First-principles data

formula, symmetry, system, functional, calculated smallest direct gap [eV], experiment
MgCd₂BeTe₄, Cm, -, GLLB-SC, 2.269, -
cotunnite hafnium oxide, Pnma, -, PBE0@PBE, 5.863, HfO2 (phase not stated): smallest direct gap 5.9 eV
germanium monosulfide (GeS), P6₃mc, -, PBE0, 2.695, "GeS (Pnma): smallest direct gap 1.59 eV (single crystal, 295 K, photoreflectance)"
cubic perovskite potassium magnesium fluoride, -, -, WC, 7.200, -
fluorite-type strontium chloride, Fm-3m, -, HSE06@PBE, 6.813, band gap 7.5 eV (Cl K and L2)
paraelectric LiNbO3, R-3c, +1.5% biaxial strain in the (0001) plane, HSE06@PBE, 4.468, unstrained LiNbO3 (R3c): smallest direct gap 4.12 eV (optical absorption)
ordered Zr₀.₅Hf₀.₅O₂, P2₁, -, PBE, 3.776, -
TaO2F, P42/mmc, -, HSE06@PBE, 4.354, "TaO2F (perovskite-type with empty A site, Pm-3m): band gap 4.1 eV (powder, diffuse reflectance)"
Na₂ZnHfO₄, C2/m, +2.4% shear strain between [010] and [100], PBE, 3.253, -
barium selenide (BaSe), Fm-3m, on the lattice of BaS, HSE06@PBE, 2.781, "unstrained BaSe (NaCl type, Fm-3m): smallest direct gap 3.66 eV (single crystal, 2 K, direct gap at X point)"
ordered YGa₀.₅In₀.₅N₂, I-4m2, on the lattice of Y2ScInN4, HSEsol, 1.831, -
LiLu4AlSe8, F-43m, -, HSE06@PBE, 1.464, -
CdZnS2, P-3m1, -, HSE06, 2.534, -
AlBN2, P-3m1, at 0.5 GPa, PBE0@PBE, 4.190, -
vacancy-ordered double perovskite Cs2SnCl6, Fm-3m, -2% biaxial strain in the (001) plane, PBEsol, 2.457, "unstrained Cs2SnCl6 (Fm-3m): optical gap 4.89 eV (powder, diffuse reflectance)"
orthorhombic zinc monoantimonide, Pbca, at 4 GPa, HSE06@PBE, 1.146, -